{"formula": "NbCu2", "sg": "P6/mmm", "case": "on the lattice of NbAu2", "xc": "DFT (PBEsol)", "phonon-limited resistivity along the c axis at room temperature [μΩ cm]": 17.32, "λ_ep": 0.332, "electron MFP at room temperature [nm]": 5.369}
{"formula": "Ga4Ni2Y", "sg": "I4/mmm", "xc": "r2SCAN meta-GGA", "phonon-limited resistivity along the c axis at room temperature [μΩ cm]": 82.20, "λ_ep": 0.595, "electron MFP at room temperature [nm]": 3.373}
{"formula": "BaAu", "sg": "P63/mmc", "xc": "r2SCAN meta-GGA", "phonon-limited resistivity along the c axis at room temperature [μΩ cm]": 15.48}
{"formula": "AuPd", "sg": "P-3m1", "xc": "r2SCAN meta-GGA", "phonon-limited resistivity along the c axis at room temperature [μΩ cm]": 9.120, "λ_ep": 0.237, "electron MFP at room temperature [nm]": 13.70, "experimental value": "AuPd (alloy, Fm-3m): resistivity = 23.53 μΩ cm (293 K, recommended value from a critical evaluation of measurements)"}
{"formula": "N2SbSc4Te", "sg": "P-6m2", "xc": "DFT (PBEsol)", "remark": "doubtful", "phonon-limited resistivity along the c axis at room temperature [μΩ cm]": 102.1}
{"formula": "Al7Zn2", "sg": "P-31m", "xc": "r2SCAN meta-GGA", "phonon-limited resistivity along the c axis at room temperature [μΩ cm]": 3.562, "electron MFP at room temperature [nm]": 17.55}
{"formula": "TiCu3", "sg": "P4/mmm", "xc": "DFT (PBEsol)", "remark": "doubtful", "phonon-limited resistivity along the c axis at room temperature [μΩ cm]": 20.36}
{"formula": "Au2BaMgZn2", "sg": "P-3m1", "case": "at the lattice parameters of BaMgAu2Al2", "xc": "DFT (PBEsol)", "remark": "doubtful", "phonon-limited resistivity along the c axis at room temperature [μΩ cm]": 128.2}
{"formula": "Al3Hf4", "sg": "P6/mmm", "xc": "r2SCAN meta-GGA", "remark": "doubtful: two programs disagree under PBEsol", "phonon-limited resistivity along the c axis at room temperature [μΩ cm]": 12.67, "λ_ep": 0.204}
{"formula": "Sr2NiCuAs2", "sg": "P-6m2", "xc": "r2SCAN meta-GGA", "remark": "doubtful", "phonon-limited resistivity along the c axis at room temperature [μΩ cm]": 1299}